Computed values

Formula, Symmetry, measured, Theory, Result
chalcopyrite lithium indium telluride, -, density 4.87 g/cm³ (tetragonal), r2SCAN+rVV10, D_calc 4.79 g/cc; decomposition energy (negative if stable) -31 meV per atom; E_coh 3.07 eV per atom
Ba2CaB6O12, "R-3, #148", -, r2SCAN+rVV10, shear elastic modulus 27 GPa; Young's modulus E 70 GPa
Rh2BeGe, Fm-3m, -, r2SCAN+rVV10, shear elastic modulus 93 GPa; Young's modulus E 246 GPa
CuInSnS4, Imma, "CuInSnS4 (alloy, Fd-3m): band gap 1.52 eV (UV-vis-NIR spectroscopy)", DFT-HSE06, calculated electronic band gap 1.33 eV
In2SnSe, "I-42d, #122", -, r2SCAN+rVV10, volume 32.6 Å³ per atom
ZnGaAsS, Pmn21, -, DFT-HSE06, calculated Eg (direct) 2.01 eV
Sc2ZnN, "P63/mmc, #194", -, DFT-r2SCAN, shear elastic modulus 54 GPa; Young's modulus E 138 GPa
chlorotrifluorosilane (SiClF3), "P21, #4", -, evGW0, calculated electronic band gap 11.48 eV
Y4Al4O11, "P1, #1", -, DFT-HSE06, calculated electronic band gap 2.77 eV
Li2BiSe3, "P-1, #2", -, DFT-r2SCAN, calculated electronic band gap 1.09 eV
Ni3Mo2O8(TeO3), "C2/m, #12", -, r2SCAN+U, formation enthalpy -1.60 eV per atom
nickel tungstate (NiWO4), "P2/c, #13", "NiWO4 (P2/c): smallest direct gap 3.0 eV (nanostructure, UV-Vis-NIR absorbance)", r2SCAN+U+rVV10, calculated Eg (direct) 3.26 eV